rocksaline MgWN2, (0001) biaxial strain, ε = +1%; mBJ; electron effective mass: 0.47 m_e
Mg5RhCu in P4/mmm, at the lattice parameters of Mg5RhAg; DFT-PBEsol; elastic constant C33: 64.26 GPa; elastic constant C44: 34.05 GPa; Poisson's ratio (Hill average): 0.287; longitudinal speed of sound in a polycrystal: 4.915 km/s; transverse speed of sound in a polycrystal: 2.685 km/s; elastic Debye temperature: 331.6 K
ordered ZrSn0.5Si0.5O4 in Imm2; SevenNet-0+D3(BJ) (machine-learned potential); formation energy: -2.71 eV/atom
Pd6Se in R-3m, +1% uniaxial strain along [1-100]; DFT-PBEsol; energy relative to the unstrained cell: -0.070 meV/atom; uniaxial stress, positive in tension: -0.138 GPa
NiAs-type BaO in P6_3/mmc, under 4 GPa pressure; DFT (r2SCAN); electron effective mass: 0.53 m_e [experiment: BaO (phase not stated) at ambient pressure: electron mass = 0.86 m_e (500 to 700 K, polaron, Hall mobility)]
C6H7N3OS in P2_1/c; rVV10; volume: 10.3 Å³/atom [experiment: volume = 10.88 Å³/atom (293 K, diffraction)]
AgBGeS4 in I-4; DD-RSH-CAM; calculated band gap: 3.52 eV
L12 FePd3 in Pm-3m, under 7.5 GPa pressure; DFT (r2SCAN) (remark: doubtful); mean Fermi velocity: 3.808 10⁵ m/s